Calculations on CdHgSe2 (P-4m2) (-3% biaxial strain in the (001) plane) with GGA-PBE yield a volume per atom of 30 Å³/atom. With GGA-PBE, we obtain for tetragonal GeSi3O8 (P-4m2) (at 6 GPa) a volume per atom of 17 Å³/atom. With GGA-PBEsol, we obtain for hexagonal TaNb3N4 (P-6m2) a volume per atom of 11 Å³/atom. With GGA-PBEsol, we obtain for trigonal RbAgI2 (P-3m1) (at 2 GPa) a volume per atom of 33 Å³/atom. Calculations on tetragonal Cs2SnPbCl6 (P4/mmm) with MACE-MPA-0 (machine-learned potential) yield a volume per atom of 37 Å³/atom. Calculations on orthorhombic TaNbO4 (Cmmm) (at 12 GPa) with LDA yield a volume per atom of 11 Å³/atom. Calculations on trigonal GaAlPSb (P3m1) with PET-OMat-S (machine-learned potential) yield a volume per atom of 25 Å³/atom. With CHGNet 0.3.0 (machine-learned potential), we obtain for Ga2Al2P3As (Amm2) (+1.2% uniaxial strain along [010]) a volume per atom of 21 Å³/atom. In the lab, unstrained SiO2 (P3221) shows a volume of 12.56 Å³/atom (diffraction). Calculations on SiO2 (C2) (+1% biaxial strain in the (001) plane) with PET-OMAD-S (machine-learned potential) yield a volume per atom of 17 Å³/atom. With GGA-PBE, we obtain for tetragonal TiTaNb5N7 (I4mm) a volume per atom of 11 Å³/atom. Calculations on hexagonal AlBNSb (P-6m2) with LDA yield a volume per atom of 17 Å³/atom. Calculations on trigonal In2NP (P3m1) with PET-OMat-S (machine-learned potential) yield a volume per atom of 21 Å³/atom. With GGA-PBEsol, we obtain for orthorhombic Sr2Cu3InO7 (Pmmm) (at 8 GPa) a volume per atom of 12 Å³/atom. In experiments on GaN (P63mc), the volume is 11.52 Å³/atom (diffraction). With PET-OMat-S+D3(BJ) (machine-learned potential), we obtain for zinc-blende GaN (F-43m) a volume per atom of 12 Å³/atom. With GGA-PBEsol, we obtain for PdCoSi4 (R-3m) (at 10 GPa) a volume per atom of 13 Å³/atom. Calculations on rhombohedral InGa2AlO6 (R3) (+1% biaxial strain in the (0001) plane) with GGA-PBE yield a volume per atom of 11 Å³/atom.